Simulation summary

Compound	Symmetry	Functional	Result	experimental value
CuPt3O6 (copper platinum oxide)	#65	DFT-HSE06	sizes of the largest moments within atomic spheres (Cu) 0.78 μB; sizes of the largest moments within atomic spheres (O) 0.11 μB	-
Ni2InSbO6	#146	DFT-HSE06	sizes of the largest moments within atomic spheres (Ni) 1.70 μB	ordered moment 1.89 μB (trigonal corundum-related Ni3TeO6 type, for Ni, 1.7 K, neutron powder diffraction)
Na2SrOsO5 (sodium strontium osmium oxide)	#71	DFT-HSE06	sizes of the largest moments within atomic spheres (Os) 0.84 μB	-
Ba3CaMo2O9 (barium calcium molybdenum oxide)	#5	DFT-HSE06	sizes of the largest moments within atomic spheres (Mo) 0.46 μB	-